Calculated properties

Task: estimate the DFT-r2SCAN result for CaSc2S4 [P21/m].
Answer: cell volume per atom 22.9 Å3/atom
Measurements on CaSc2S4 (Pnma) find a volume of 20.63 Å³/atom (diffraction).

Task: estimate the optB86b-vdW result for Na5Bi4Te [Pmmm, No. 47].
Answer: calculated energy gap 0.00 eV

Task: estimate the a learned potential, harmonic, on a structure that the potential relaxed and DFT didn't result for Na2BeF4 [C2/c].
Answer: minimum optical mode frequency at Γ from a machine-learning force field (MLFF, imaginary modes negative) 65 cm^-1, highest zone-centre mode wavenumber from an ML force field neglecting LO/TO splitting 903 cm^-1, minimum phonon frequency over cell-doubling q-points with a machine-learned interatomic potential (negative values denote imaginary frequencies) 32 cm^-1, frequency of the most unstable phonon mode with a machine-learned interatomic potential (negative, or 0 if all modes are stable) 0 cm^-1, highest phonon wavenumber calculated with a machine-learning force field 941 cm^-1 and average phonon frequency from a machine-learning interatomic potential 329 cm^-1

Q: What does DFT-PBEsol give for NbBeB [P6_3/mmc, No. 194]?
A: The intrinsic resistivity at 300 K is 9.8 uOhm cm.